With revPBE+D3, we obtain for cotunnite-type CaH2 (space group Pnma) an a of 5.768 Å, a unit-cell edge length b of 3.510 Å and a unit-cell edge length c of 6.662 Å. Experimentally, CaH2 (Pnma) has a = 5.97, b = 3.602, c = 6.834 Å (150 K, diffraction, on the paper's own axes).